DFT (PBE) predicts that Co3Cu (P-6m2, #187) has a crystallographic density Dx of 8.977 g/cm3, a mean NN distance of 2.463 angstrom, a lattice parameter a of 2.498 angstrom, a c-axis length of 8.227 angstrom and an average nearest-neighbor distance at the 12-coordinate Cu site of 2.536 angstrom.
DFT (PBE) predicts that HfZrN2 (P-3m1) (P-3m1 order with 38% unlike pairs) has a crystallographic density Dx of 10.38 g/cm3, a mean NN distance of 2.278 angstrom, a lattice parameter a of 3.171 angstrom and a c-axis length of 21.88 angstrom.
DFT (PBE) predicts that Li4PH (I4_1/a, #88) has a crystallographic density Dx of 1.163 g/cm3, a mean NN distance of 1.985 angstrom, a lattice parameter a of 5.306 angstrom, a c-axis length of 12.12 angstrom and an average nearest-neighbor distance at the 8-coordinate P site of 2.478 angstrom.
DFT (PBE) gives SrZrO3 (Amm2) a crystallographic density Dx of 5.191 g/cm3, a mean NN distance of 2.172 angstrom, a lattice parameter a of 4.158 angstrom, a unit-cell parameter b of 5.881 angstrom, a c-axis length of 5.936 angstrom and an average nearest-neighbor distance at the 5-coordinate Sr site of 2.761 angstrom. Measurements on SrZrO3 (Pnma) find a density of 5.48 g/cm³.
DFT (PBEsol) predicts that ordered Cd0.5Hg0.5Se (R3m, #160) has a crystallographic density Dx of 6.852 g/cm3, a mean NN distance of 2.640 angstrom, a lattice parameter a of 4.325 angstrom, a c-axis length of 21.14 angstrom and an average nearest-neighbor distance at the 4-coordinate Se site of 2.646 angstrom.
DFT (PBEsol) predicts that WN (P63/mmc) has a crystallographic density Dx of 16.36 g/cm3, a mean NN distance of 2.173 angstrom, a lattice parameter a of 2.877 angstrom, a c-axis length of 5.603 angstrom and an average nearest-neighbor distance at the 6-coordinate W site of 2.173 angstrom. Measurements on WN (phase not stated) find a density of 15940 kg/m³.
DFT (PBE) predicts that IrCoNiSi6 (I4mm) has a crystallographic density Dx of 6.346 g/cm3, a mean NN distance of 2.353 angstrom, a lattice parameter a of 3.866 angstrom, a c-axis length of 16.75 angstrom and an average nearest-neighbor distance at the 8-coordinate Ir site of 2.464 angstrom.
DFT (PBE) predicts that VSi4C4Sn (P3m1, #156) has a crystallographic density Dx of 4.176 g/cm3, a mean NN distance of 1.966 angstrom, a lattice parameter a of 3.178 angstrom, a c-axis length of 15.01 angstrom and an average nearest-neighbor distance at the 4-coordinate V site of 2.543 angstrom.
DFT (PBE) predicts that HfSi4C5 (P3m1, #156) has a crystallographic density Dx of 4.999 g/cm3, a mean NN distance of 1.926 angstrom, a lattice parameter a of 3.190 angstrom, a c-axis length of 13.23 angstrom and an average nearest-neighbor distance at the 4-coordinate Hf site of 2.116 angstrom.
DFT (r2SCAN) predicts that Hf2SrBaO6 (Fm-3m, #225) ((001) plane strained biaxially by -2.4%) has a crystallographic density Dx of 8.252 g/cm3, a mean NN distance of 2.200 angstrom, a smallest first-neighbour distance of barium of 2.854 angstrom, a maximum distance from Ba to its first-shell neighbors of 2.908 angstrom and an out-of-plane strain ε⊥ for the (001) orientation of 1.238 %.
DFT (PBE) predicts that MgRuPBi (R3m, #160) has a crystallographic density Dx of 6.865 g/cm3, a mean NN distance of 2.563 angstrom, a lattice parameter a of 3.661 angstrom, a c-axis length of 22.84 angstrom and an average nearest-neighbor distance at the 13-coordinate Mg site of 3.339 angstrom.
DFT (PBEsol) predicts that InTi3N4 (Pm-3m, #221) has a crystallographic density Dx of 6.416 g/cm3, a mean NN distance of 2.167 angstrom, a lattice parameter a of 4.334 angstrom and an average nearest-neighbor distance at the 6-coordinate Ti site of 2.167 angstrom.
DFT (PBE) predicts that Cu2O (Pn-3m) (-0.75% uniaxial strain along [001]) has a crystallographic density Dx of 5.892 g/cm3, a mean NN distance of 1.871 angstrom, a smallest first-neighbour distance of oxygen of 1.871 angstrom, a maximum distance from O to its first-shell neighbors of 1.871 angstrom and a mean transverse strain ε_trans of 0.348 %. In experiments on unstrained Cu2O (cuprite, Pn-3m), the density is 6.14 g/cm³ (298 K, specific gravity).
DFT (PBEsol) predicts that Cd3ZnS3Se (P1, #1) (P1 ordered phase, 42% dissimilar pairs) has a crystallographic density Dx of 4.970 g/cm3, a mean NN distance of 2.439 angstrom, a lattice parameter a of 7.815 angstrom, a unit-cell parameter b of 7.816 angstrom and a c-axis length of 8.190 angstrom.
DFT (PBEsol) gives ZrTi2CaO6 (Fm-3m, #225) a crystallographic density Dx of 4.803 g/cm3, a mean NN distance of 2.069 angstrom, a lattice parameter a of 7.645 angstrom and an average nearest-neighbor distance at the 12-coordinate Zr site of 2.703 angstrom.
DFT (PBE) gives CaAl2ZrSe6 (I-42m) a crystallographic density Dx of 4.803 g/cm3, a mean NN distance of 2.611 angstrom, a lattice parameter a of 6.709 angstrom, a c-axis length of 10.12 angstrom and an average nearest-neighbor distance at the 12-coordinate Ca site of 3.484 angstrom.
DFT (PBE) gives MoNbSi4 (Cmmm, #65) a crystallographic density Dx of 5.871 g/cm3, a mean NN distance of 2.662 angstrom, a lattice parameter a of 4.601 angstrom, a unit-cell parameter b of 8.051 angstrom, a c-axis length of 4.600 angstrom and an average nearest-neighbor distance at the 10-coordinate Nb site of 2.667 angstrom.
DFT (PBE) gives rutile GeO2 a crystallographic density Dx of 5.945 g/cm3, a mean NN distance of 1.899 angstrom, a lattice parameter a of 4.485 angstrom, a c-axis length of 2.905 angstrom and an average nearest-neighbor distance at the 6-coordinate Ge site of 1.916 angstrom. Experiment gives GeO2 (P42/mnm) a density of 6.239 g/cm³ (tetragonal, 298 K) and a = 4.395, c = 2.86 Å (X-ray diffraction).
DFT (r2SCAN) gives HfTa2WC4 (R3m) a crystallographic density Dx of 14.29 g/cm3, a mean NN distance of 2.228 angstrom, a lattice parameter a of 3.167 angstrom, a c-axis length of 30.99 angstrom and an average nearest-neighbor distance at the 6-coordinate W site of 2.206 angstrom.
DFT (PBEsol) predicts that TiSe (P6_3/mmc, #194) has a crystallographic density Dx of 6.374 g/cm3, a mean NN distance of 2.572 angstrom, a lattice parameter a of 3.360 angstrom, a c-axis length of 6.758 angstrom and an average nearest-neighbor distance at the 6-coordinate Ti site of 2.573 angstrom. When it is measured, a = 3.56, c = 6.22 Å (NiAs type (B8)).
DFT-LDA gives TaSi (Cmmm, #65) a crystallographic density Dx of 11.42 g/cm3, a mean NN distance of 2.566 angstrom, a lattice parameter a of 3.514 angstrom, a unit-cell parameter b of 4.624 angstrom, a c-axis length of 3.740 angstrom and an average nearest-neighbor distance at the 12-coordinate Ta site of 2.814 angstrom.
DFT (PBE) gives ordered Si0.5Ge0.5O2 (F-43m, #216) a crystallographic density Dx of 2.325 g/cm3 and a mean NN distance of 1.645 angstrom.
DFT (PBE) predicts that ordered AlP0.8As0.2 (R3m, #160) has a crystallographic density Dx of 2.592 g/cm3, a mean NN distance of 2.392 angstrom, a lattice parameter a of 3.925 angstrom, a c-axis length of 48.07 angstrom and an average nearest-neighbor distance at the 4-coordinate Al site of 2.404 angstrom.
DFT (PBEsol) predicts that Fe2P (Fm-3m, #225) has a crystallographic density Dx of 6.917 g/cm3, a mean NN distance of 2.232 angstrom, a lattice parameter a of 5.155 angstrom and an average nearest-neighbor distance at the 4-coordinate Fe site of 2.232 angstrom. In experiments on Fe2P (P-62m), the density is 6.85 g/cm³.